DFT results

1. Ba3TaAs3O (Pnma), K on Ba's site: the study of a defect (r²SCAN+rVV10, against HSE06's band edges, with one trapped carrier's self-interaction removed) defect's formation energy in mid-gap, under the growth that favours it 0.35 eV
2. K2MgF4 (I4/mmm): HSE06 calculated least direct gap 9.10 eV
3. BiIn$_{7}$Si$_{8}$O$_{28}$ (C2), (100) surface plane: r2SCAN ionization potential 7.50 eV
4. Ag2CdSiTe3S (Cm): r²SCAN+rVV10 volume 28.4 Å³ per atom
5. Sr2SiS4 (P21/m): HSE06 calculated band gap 3.96 eV [measured: optical gap 4.35 eV (roughly, the onset of absorption, at an unstated temperature, by diffuse reflectance, on a powder)]
6. intermetallic GdNi$_{2}$Ga (Pna2$_{1}$): r2SCAN calculated band gap 0.00 eV
7. inverse perovskite Ca$_{3}$SnO, (110) surface plane: r2SCAN (remark: on (110), with the saddle 0.36 eV below the gas) barrier to splitting gaseous NH3 in r2SCAN 0.00 eV
8. strontium titanium nitride (Sr$_{5}$Ti$_{2}$N$_{6}$) (P-1), (100) surface plane: r2SCAN surface energy 0.89 J/m²